Computed values

Compound, Symmetry, Case, Method, Cell volume per atom [Å3/atom], experiment
hexagonal Zr₂InN, "P6₃/mmc, no. 194", -, DFT (r2SCAN), 17.5, -
hexagonal InN, "P-6m2, no. 187", -, GFN1-xTB (tight binding), 15.2, InN (P63mc): volume = 15.39 Å³/atom (diffraction)
tetragonal RbKCo₂F₆, "P4/mmm, no. 123", -, PBE+U, 14.3, -
orthorhombic MgSiO₃ perovskite, -, "ε_[100] = +1.5%, uniaxial", rigid-ion Morse (force field), 8.7, "unstrained MgSiO3 (Pnma): volume = 8.14 Å³/atom (298 K, diffraction)"